DFT results

r²SCAN gives MgZnSi2P4 in I-4 a mh* (harmonic average over directions) of 0.333 mₑ and an alloy formation enthalpy from the I-42d parent compounds MgSiP2 and ZnSiP2 of 16.05 meV per atom.
r²SCAN predicts that Sr4Ir2Pt2C3N in Fmmm (remark: doubtful: the cell and its end members may not have kept one structure) has an alloy formation enthalpy from the Pmmm parent compounds Sr2IrPtN2 and Sr2IrPtC2 of -37.74 meV per atom.
PBEsol predicts that Rh2Sb in P63/mmc has a ρ of 10.38 g/cm3, a mean nearest-neighbour distance of 2.604 Å, an a-axis length of 4.018 Å, a c-axis length of 7.498 Å and an average nearest-neighbor distance at the 7-coordinate Rh site of 2.623 Å.
r²SCAN predicts that Co2NiMgC in P4/mmm (remark: doubtful: a missing or small moment may come from starting with too little spin, or none) has a maximum zone-centre phonon frequency ω_max of the modelled cell of 761.3 1/cm.
B1WC gives Mg2Cd2Se3Te in Cm a calculated lowest direct band-gap energy E_dir of 0.826 eV.
r²SCAN gives LaHgSi in I41md a ρ of 8.181 g/cm3, a mean nearest-neighbour distance of 2.820 Å, an a-axis length of 4.409 Å, a c-axis length of 15.35 Å and an average nearest-neighbor distance at the 3-coordinate Hg site of 2.552 Å.
CHGNet 0.3.0 (machine-learned potential) predicts that Gd2BiO2 in I4/mmm (-2% biaxial strain in the (001) plane) has an atomic volume of 21 Å3/atom.
r²SCAN+D3(BJ) predicts that TaPt2S3Te2Se in Cm has a ΔHf of -0.6 eV/atom.
HSE06 gives r-BN in R3m a calculated band gap Eg of 5.4 eV. In experiments on it, the optical gap is 5.95 eV (3-layer polytype, 8 K, micro-photoluminescence).
TPSS gives rock salt ScN a N(E) within ~0.2 eV of EF of 0.020 states/eV per atom.
r²SCAN predicts that KLiCdS2 in P3m1 has a mh* (harmonic average over directions) of 0.761 mₑ.
PBEsol gives CsZnSbBrCl5 in P1 a Debye characteristic temperature from elastic data of 127.5 K.
r²SCAN gives MgCdS2 in R3m (-0.75% biaxial strain in the (0001) plane) an atomic volume of 24 Å3/atom.
HSE06 gives Y3Au2 in Cmmm a N(E) within ~0.2 eV of EF of 0.728 states/eV per atom.
PBEsol gives SnSi4Ge2C in Pm (+2% biaxial strain in the (001) plane, other dimensions held) a min. optical phonon freq. at Γ (imag. as negative) of 58.26 1/cm.
PBEsol predicts that Ga6AsSb5 in P3m1 has an a-axis length of 4.275 Å, a c-axis length of 20.89 Å, a ρ of 5.535 g/cm3 and a mean nearest-neighbour distance of 2.594 Å.
HSE06 predicts that BaAgI2Br in C2 has a ΔHf of -1.5 eV/atom.
PBEsol predicts that CaRuZn2 in P4/mmm (remark: without LO-TO splitting) has an ω_max(Γ) of 234 1/cm.
MACE-MPA-0 (machine-learned potential) predicts that Sc3In3BN7 in R3m has a ΔHf of -0.4 eV/atom.
r²SCAN+rVV10 gives NiAgSn in I4/mmm an atomic volume of 17 Å3/atom.
r²SCAN predicts that B4P2BiSb in P-4m2 has a ΔHf of 0.2 eV/atom.
PET-MAD-S 1.6+D3(BJ) (machine-learned potential) predicts that CsClF6 in R-3m (+2% uniaxial strain along [11-20]) has an atomic volume of 17 Å3/atom.
r²SCAN gives V6Zn2C in I4/mmm a bulk modulus K of 193 GPa.
PBEsol gives BaO2 in Cmcm (-2.4% uniaxial strain along [010]) a static dielectric constant ε0 of 8. In experiments on unstrained BaO2 (I4/mmm), the static permittivity is 10.7 (298 K, at 2 MHz).
r²SCAN0 predicts that ilmenite-type NiTiO3 (+4.5% uniaxial strain along [1-100]) (remark: not the ground state) has a calculated band gap Eg of 5.5 eV.
PBEsol predicts that Al3NPAs in P3m1 (+1% biaxial strain in the (11-20) plane) has an atomic volume of 18 Å3/atom.
rigid-ion Morse (force field) gives Al2O3 in Pnma (remark: doubtful: it relaxed to a cell whose proportions differ from the given one's by over 8%) an atomic volume of 9 Å3/atom. When Al2O3 (R-3c) is measured, the volume is 8.50 Å³/atom (diffraction).
r²SCAN predicts that Sc4NO3 in Pm-3m has a bulk resistivity at room temperature of 17 μΩ-cm.
r²SCAN0 predicts that NaAgTl2S2Se2 in C2 has a calculated band gap Eg of 1.7 eV.
r²SCAN predicts that Ga4PBi3 in R3m has an atomic volume of 29 Å3/atom.
PET-OMAD-S+D3(BJ) (machine-learned potential) gives C2HgN2S2 in C2/m (at 0.5 GPa) (remark: without LO-TO splitting) an ω_max(Γ) of 2094 1/cm. In the lab, C2HgN2S2 (C2/m) at ambient pressure shows a highest zone-centre phonon of 2112 cm⁻¹ (Raman spectroscopy).
r²SCAN+SOC predicts that BaSrAuGe in R3m has a calculated band gap Eg of 0.0 eV.